Computed values

Task: estimate the AM05 result for cesium indium telluride (CsInTe₂) in C2/c, #15.
Answer: calculated smallest direct gap 1.46 eV

In experiments on UAs2 (P4/nmm), the formation enthalpy is -251 kJ/mol, or -0.8671 eV/atom (298 K).
Q: What does SCAN give for uranium arsenide (UAs₂) in P4/nmm, #129?
A: The heat of formation is -0.63 eV per atom.

Measurements on CaZn2 (Imma) find a formation enthalpy of -22.5 kcal/mol (298 K).
Q: What does vdW-DF2 give for intermetallic CaZn₂ in Imma, #74?
A: The heat of formation is -0.42 eV per atom.

Task: estimate the r2SCAN+U result for scandium chromium oxide (Sc₃CrO₆) in R-3, #148.
Answer: calculated VBM–CBM gap 3.26 eV

Measurements on CsDyCdSe3 (Cmcm) find a volume of 31.00 Å³/atom (153 K, diffraction).
Q: What does SCAN give for cesium dysprosium cadmium selenide (CsDyCdSe₃) in Cmcm, #63?
A: The volume per atom is 31.6 Å^3/atom.

As measured, Ag3CuS2 (I41/amd) has a volume of 18.41 Å³/atom (diffraction).
Task: estimate the LAK result for jalpaite Ag₃CuS₂.
Answer: volume per atom 20.5 Å^3/atom

Experimentally, FeSe2 (Pnnm) has a volume of 16.52 Å³/atom (198 K, diffraction).
Task: estimate the AM05 result for marcasite-type FeSe₂.
Answer: volume per atom 15.8 Å^3/atom

As measured, PrAs (Fm-3m) has a formation enthalpy of -73.4 kcal/mol (NaCl structure).
Q: What does HSEsol give for B1 PrAs?
A: The heat of formation is -1.75 eV per atom.

Q: What does r2SCAN+rVV10 give for barium gadolinium indium selenide (Ba₂GdInSe₅) in Cmc2₁, #36?
A: The energy of cohesion is 4.69 eV per atom.

Q: What does r2SCAN0 give for ThCr2Si2-type BaPd2As2 in I4/mmm?
A: The volume per atom is 20.8 Å^3/atom.

Measurements on AgSbO3 (Fd-3m) find an optical gap of 2.3 eV (at room temperature, by spectroscopic ellipsometry, on a polished pressed pellet).
Q: What does B3LYP give for pyrochlore AgSbO₃?
A: The calculated VBM–CBM gap is 2.18 eV.

Task: estimate the PBE+D3 result for calcium aluminum oxide (Ca₁₂Al₁₄O₃₃) in I-4, #82.
Answer: highest vibrational frequency at Γ including longitudinal-transverse optical splitting 910 cm-1

Q: What does HLE17 give for sodium barium copper sulfide (NaBa₂Cu₃S₅) in C2/m, #12 (on the r2SCAN structure)?
A: The calculated VBM–CBM gap is 1.06 eV.

When YAu (Pm-3m) is measured, the volume is 22.54 Å³/atom (diffraction).
Task: estimate the PET-MAD (a learned potential that was trained on r2SCAN), at its own relaxed structure and not DFT's result for B2 YAu.
Answer: volume per atom 23.3 Å^3/atom

In experiments on IrS2 (Pnma), a = 19.791, b = 3.567, c = 5.624 Å (diffraction, on the paper's own axes).
Q: What does RPBE give for IrS2 in Pnma?
A: The lattice constant a is 20.206 Å, the lattice parameter b is 3.626 Å and the lattice parameter c is 5.725 Å.

In the lab, EuWO4 (I41/a) shows an electronic permittivity of 3.24 (scheelite type).
Q: What does r2SCAN with independent particles and r2SCAN's gap give for scheelite-type EuWO₄ (on the r2SCAN structure)?
A: The ε_inf is 10.7.

Task: estimate the r2SCAN result for intermetallic ZrAu₂ in I4/mmm, #139.
Answer: volume per atom 18.8 Å^3/atom

Task: estimate the LC-ωPBE result for Na₂Zn₃(SeO₃)₄ in C2/c, #15 (on the r2SCAN structure).
Answer: calculated smallest direct gap 10.71 eV

As measured, ZrAl2 (P63/mmc) has a = 5.275, c = 8.736 Å (C14).
Task: estimate the MS2 result for hexagonal Laves phase ZrAl₂.
Answer: lattice constant a 5.269 Å and lattice parameter c 8.729 Å

Measurements on CaMoO4 (I41/a) find a band gap of 4.5 eV (tetragonal scheelite, single crystal, optical absorption).
Task: estimate the PBEsol with its own U and V result for scheelite-type CaMoO₄ in I4₁/a, #88 (on the r2SCAN structure).
Answer: calculated VBM–CBM gap 4.18 eV

Measurements on Ba2MgWO6 (Fm-3m) find a static permittivity of 19 (complex perovskite, at microwave frequency).
Task: estimate the r2SCAN+D4 result for double perovskite Ba₂MgWO₆ in Fm-3m, #225.
Answer: static dielectric constant 20.2

Measurements on CrCl3 (C2/m) find a = 5.959, b = 10.321, c = 6.114 Å (monoclinic layered, 298 K, single crystal diffraction, on the paper's own axes).
Task: estimate the HSE06 result for chromium chloride (CrCl₃) in C2/m, #12.
Answer: lattice constant a 6.030 Å, lattice parameter b 10.444 Å, lattice parameter c 6.964 Å and lattice angle β 105.95 deg

Q: What does diffusion Monte Carlo give for beta-K₃AlF₆ (on the r2SCAN structure)?
A: The energy of cohesion is 4.59 eV per atom.

When TlAsS2 (P21/c) is measured, the band gap is 1.8 eV (lorandite).
Task: estimate the r2SCANh result for TlAsS₂ in P2₁/c, #14.
Answer: calculated smallest direct gap 2.54 eV

As measured, Cs4Ge(P2Se6)2 (Pca21) has a volume of 32.01 Å³/atom (293 K, diffraction).
Q: What does r2SCAN-L give for Cs4Ge(P2Se6)2 in Pca21?
A: The volume per atom is 33.5 Å^3/atom.

In the lab, Cr23C6 (Fm-3m) shows a volume of 10.41 Å³/atom (diffraction).
Task: estimate the r2SCAN+D3 result for chromium carbide (Cr₂₃C₆) in Fm-3m, #225.
Answer: volume per atom 10.2 Å^3/atom

In experiments on Rh2S3 (Pbcn), the band gap is 0.8 eV (orthorhombic, thermal gap).
Q: What does r2SCANh give for Rh2S3 in Pbcn (on the r2SCAN structure)?
A: The calculated smallest direct gap is 1.04 eV.

When Tl2Te3 (Cc) is measured, the volume is 32.91 Å³/atom (diffraction).
Task: estimate the r2SCAN result for thallium telluride (Tl₂Te₃) in Cc, #9.
Answer: volume per atom 36.5 Å^3/atom

Experimentally, FeCr2O4 (Fd-3m) has a saturation moment per atom of 0.11 μB (spinel).
Q: What does r2SCAN+D3 give for spinel FeCr₂O₄ (remark: D3 may have made this false; in its own antiferromagnetic order)?
A: The magnetic moment per atom is 0.00 μB/atom.

Q: What does B3LYP give for natisite-type Li₂TiGeO₅?
A: The calculated VBM–CBM gap is 5.75 eV.

As measured, BaSe (Fm-3m) has a zone-centre TO phonon of 100 cm⁻¹.
Task: estimate the r2SCAN0 result for rock-salt BaSe.
Answer: TO phonon frequency at Γ 109 cm-1

In the lab, YPd3 (Pm-3m) shows a = 4.076 Å (ordered Cu3Au type).
Q: What does r2SCANh give for AuCu3-type YPd₃?
A: The lattice constant a is 4.088 Å.